compound; space group; case; functional; remark; result; expt.
MgNiSi; I4/mmm; Al substituting for Si, on 1 of 10 sublattice sites; DFT-r2SCAN; -; "lattice constant a 3.905 Å; lattice constant c 11.87 Å; mean distance from the doped site to its 10 nearest neighbours 2.644 Å; change in volume per atom 0.871 %"; -
CoNi3Si8; Fmmm; -; DFT-r2SCAN; -; "lattice constant a 7.556 Å; lattice constant b 7.556 Å; lattice constant c 10.70 Å"; -
Ag2BiO3; Pnn2; -; DFT-PBEsol; -; "lattice constant a 6.041 Å; lattice constant b 6.246 Å; lattice constant c 9.541 Å"; a = 5.983, b = 6.324, c = 9.576 Å (diffraction, on the paper's own axes)
Sc3Al3SiN5; Cm; mid pair; DFT-PBEsol; -; "lattice constant a 10.35 Å; lattice constant b 6.412 Å; lattice constant c 9.441 Å; shortest distance between the two Si atoms 3.955 Å"; -
A15 V3As; -; Zr substituting for vanadium, on 1 of 24 sublattice sites; DFT-r2SCAN; -; "lattice constant a 4.741 Å; mean distance from the doped site to its 14 nearest neighbours 2.807 Å; change in volume per atom 2.385 %"; -
BaCa; R-3m; -; DFT-r2SCAN; -; "lattice constant a 4.183 Å; lattice constant c 20.93 Å"; -
Ag7Al3; P-1; Pb substituting for Al (next to 12 Ag), on 1 of 9 sublattice sites; DFT-r2SCAN; -; "lattice constant a 4.158 Å; lattice constant b 5.718 Å; lattice constant c 7.692 Å; mean distance from the doped site to its 12 nearest neighbours 3.002 Å; change in volume per atom 2.832 %"; -
CaIrNi; C2/m; -; DFT-r2SCAN; -; "lattice constant a 8.976 Å; lattice constant b 5.190 Å; lattice constant c 5.135 Å"; -
La2SnO; P4/nmm; -; DFT-r2SCAN; -; "lattice constant a 4.774 Å; lattice constant c 9.358 Å; density 6.423 g/cm³; mean distance to the nearest neighbour 2.671 Å; shortest distance between two atoms 2.385 Å"; -
Ca3GaO; Pm-3m; Cd substituting for Ga, on 1 of 8 sublattice sites; DFT-r2SCAN; -; "lattice constant a 4.785 Å; mean distance from the doped site to its 12 nearest neighbours 3.429 Å; change in volume per atom 0.652 %"; -
Fe3Co3Ni2; R-3m; -; DFT-r2SCAN; -; "lattice constant a 2.513 Å; lattice constant c 48.97 Å"; -
MgCu8In3; P3m1; Si substituting for In (next to 12 Cu, 3 In and 1 Mg), 1 in 9; DFT-r2SCAN; -; "lattice constant a 5.018 Å; lattice constant c 7.837 Å; mean distance from the doped site to its 16 nearest neighbours 2.901 Å; change in volume per atom -1.104 %"; -
r-TiAl2; -; -; DFT-r2SCAN; -; "lattice constant a 3.948 Å; lattice constant c 24.16 Å; density 3.592 g/cm³; mean distance to the nearest neighbour 2.726 Å; shortest distance between two atoms 2.720 Å"; a = 3.976, c = 24.36 Å (HfGa2 type), density = 3.512 g/cm³ (X-ray density)
KBaTa2O6; I4/mmm; N substituting for O, 1 in 18; DFT-r2SCAN; -; "lattice constant a 5.723 Å; lattice constant c 8.085 Å; mean distance from the doped site to its 2 nearest neighbours 1.958 Å; change in volume per atom 0.231 %"; -
Ag3Cu; P-6m2; Ni substituting for Cu, on 1 of 9 sublattice sites; DFT-r2SCAN; doubtful: the k-mesh, or the interpolation on it, may be too coarse; "lattice constant a 2.827 Å; lattice constant c 9.204 Å"; -
ordered In0.5Ga0.5AlO3; R-3; Sn substituting for In, on 1 of 4 sublattice sites; DFT-r2SCAN; -; "lattice constant a 5.098 Å; lattice constant c 14.15 Å; mean distance from the doped site to its 6 nearest neighbours 2.163 Å; change in volume per atom 1.149 %"; -